Calculated properties

| Formula | Space group | observed | Theory | Result |
|---|---|---|---|---|
| Na2Ba2W3O12 | P1 | - | HSE06 | calculated Eg 6.08 eV |
| CaO2H2 | Pnma | CaO2H2 (P-3m1): volume 10.84 Å³/atom (83 K, diffraction) | PBE | cell volume per atom 10.9 Å³/atom |
| MgBePH | #156 | - | r2SCAN+rVV10 | cell volume per atom 12.0 Å³/atom |
| CuB2O4 | I-42d | - | r²SCAN | V_avg (vs. Li, lower cutoff 1.5 V) 2.93 V; gravimetric Li capacity (1.5 V lower cut-off) 359 mAh/g; relative volume change upon reaction with lithium down to 1.5 V 11 %; proportion of total capacity available from complete Cu reduction 100 % |
| FeOsO4 | C2/m | - | r2SCAN+U | ΔEf -1.41 eV atom⁻¹ |
| Cs2AgNbSe4 | #70 | volume 34.89 Å³/atom (diffraction) | PBE | cell volume per atom 37.1 Å³/atom |
| BaAl2ThO6 | #123 | - | r²SCAN | density 7.70 g/cm3; E_coh per atom 6.72 eV atom⁻¹ |
| V2CAs MAX phase | - | - | PBE | ΔEf -0.55 eV atom⁻¹ |